Simulation summary

| crystal | symmetry | case | lab value | theory | calculated band gap [eV] |
|---|---|---|---|---|---|
| Ca2Ta2O7 | Fd-3m | at 5 GPa | - | LDA | 2.39 |
| Se4O9 | R-3 | - | - | HSE06+D3(BJ) | 2.79 |
| monoclinic InAl3Ga3P4Sb3 | Cm | - | - | LDA | 0.30 |
| trigonal Pb2CdS2Se | P-3m1 | external pressure of 3 GPa | - | HSE06 | 1.04 |
| MnP-type PdSi | - | -3.6% equibiaxial strain in (100) | unstrained PdSi (B31, Pnma): band gap 0 eV (a metal, no gap) | HSE06 | 0.00 |
| orthorhombic LaAuTe2 | Pnnm | - | - | BEEF-vdW | 1.61 |
| AgAlS2 | R-3m | - | AgAlS2 (I-42d): band gap 3.13 eV (single crystal, room-temperature gap) | DD-r²SCANH | 2.95 |
| monoclinic AlBiO3 | C2/m | +2% equibiaxial strain in (001) | - | GW (G₀W₀@r²SCAN) | 4.17 |
| tetragonal LaScSb | P4/nmm | - | - | HSE06 | 0.00 |
| rhombohedral TaMo6 | R-3m | +2% equibiaxial strain in (0001) | - | LDA | 0.00 |
| rhombohedral CuGePTe | R3m | - | - | vdW-DF3-opt2 | 0.00 |
| InTaO4 | F-43m | - | - | DSH | 8.90 |